Calculated properties

## GeSb2STe3 (R3m, rhombohedral), sheet, layer count 2
DFT (LDA) results
remark: doubtful
electron affinity χ: 5.30 eV

## Mg2LaTaO6 (R-3, rhombohedral), Y substituting for La (Y_{La}), substituted fraction x = 1/4
PBE0@PBE results
calculated maximum gap around the Fermi energy: 6.843 eV
calculated occupied-unoccupied gap: 6.843 eV

## BiSbTe3, neutral Te monovacancy (V_{Te}) (next to 2 Bi and 1 Sb) in a sheet, periodic cell with 20 atoms
DFT-HSE06 results
remark: doubtful
VBM depth below vacuum: 4.97 eV

## NaLiAg2In4S8 (C2, monoclinic)
DFT-PBEsol results
formation energy per atom: -0.67 eV/atom

## In2HfSiO7 (Cm)
DFT-PBEsol results
remark: doubtful
harmonic average of the effective mass of holes over crystal directions: 2.713 m_0

## lithium metagallate (P4/mmm, tetragonal), (110) surface, 4.2 Å slab
DFT-PBE results
mean nearest-neighbour distance: 1.972 angstrom
distance between the top and bottom atomic planes of the slab: 3.130 angstrom
separation of the closest pair of atoms: 1.941 angstrom

## CdZnNCl (R3m, rhombohedral), (11-20) surface, 5.2 Å slab
MACE-MPA-0 (machine-learned potential) results
surface energy γ: 0.41 J/m^2

## CuTaS3 (Pnma, orthorhombic), (001) surface, 5.8 Å slab
DFT-PBEsol results
VBM depth below vacuum: 5.45 eV

## potassium bromide (Pm-3m, cubic), neutral K monovacancy (V_{K}), supercell size: 32 atoms, chemical potential limit: K-rich
MACE-MPA-0+D3(BJ) (machine-learned potential) results
E_f: 3.34 eV

## LuFeGaO4 (R3m, rhombohedral), neutral Ga antisite on the Lu site (Ga_{Lu}), periodic cell with 28 atoms
DFT-PBEsol results
DOS within ~0.4 eV of E_F: 0.399 states/eV per atom
spin polarization ratio near the Fermi energy: -93.84 %
M_tot per cell: 16.32 μ_B
maximum site-projected spin moment: 3.632 μ_B

## Si3GeCSn (Cm, monoclinic)
DFT-r2SCAN results
mean atomic volume: 18.9 Å³ per atom

## copper monoxide (P42/mmc, tetragonal), Li substituting for Cu (Li_{Cu}), substituted fraction x = 1/16
DFT-PBE results
a-axis lattice constant: 2.944 angstrom
lattice parameter c: 5.154 angstrom
mean dopant-site bond length (CN = 4): 2.034 angstrom
per-atom volume change ΔV/V_0: -0.713 %

## CuPt-ordered InGaP2, (11-20) surface, 8.0 Å slab
LAK results
remark: doubtful: it includes the strain energy of another functional's geometry
surface energy γ: 0.73 J/m^2

## Hf2Au (I4/mmm, tetragonal)
DFT-PBEsol results
mean atomic volume: 19.7 Å³ per atom
experimental value: volume 20.19 Å³/atom (diffraction)

## wurtzite aluminum monophosphide, (10-10) surface, 13.5 Å slab
DFT-r2SCAN results
electron affinity χ: 3.85 eV

## Heusler LiPd2Ge (Fm-3m, cubic), neutral Ge monovacancy (V_{Ge}), relative to the pure elements, supercell of 32 atoms
DFT (LDA) results
remark: doubtful: it includes the strain energy of another functional's geometry
E_f: 2.70 eV

## Ga4Al2N5P (P3m1, trigonal), neutral Ga monovacancy (V_{Ga}) (site 4 of 4), relative to the pure elements, supercell of 36 atoms
MACE-MPA-0 (machine-learned potential) results
E_f: 5.28 eV

## sudburyite (palladium monoantimonide), Pt substituting for Pd (Pt_{Pd}), substituted fraction x = 1/16
DFT-r2SCAN results
remark: doubtful: it includes the strain energy of another functional's geometry
energy of substitution: -0.04 eV

## HgIn (R-3m), Zn substituting for In, 6.25% Zn
DFT-PBE results
DOS within ~0.4 eV of E_F: 0.391 states/eV per atom

## Sr2SeS (P4/mmm, tetragonal), P substituting for Se (P_{Se}), substituted fraction x = 1/8
DFT-PBE results
M_tot per cell: 1 μ_B
maximum site-projected spin moment: 0.221 μ_B

## WMo2Si6, (001) film, film thickness ca. 10 Å, Miller indices {100} in the underlying tetragonal lattice, Nb substitution at the outermost Mo positions
DFT-PBEsol results
DOS within ~0.2 eV of E_F: 0.448 states/eV per atom

## K3Na3B2S6 (P-1, triclinic), neutral S monovacancy (V_{S}) (site 2 of 3), relative to the pure elements, supercell of 28 atoms
PET-OMat-S (machine-learned potential) results
E_f: 3.78 eV

## Mg2ZnSi2 (P2/c, monoclinic), (001) surface, 6.7 Å slab
PBE+D4 results
workfunction: 3.75 eV

## LaVN2F2 (Imma, orthorhombic)
PW91 results
conduction-band effective mass: 1.91 m_0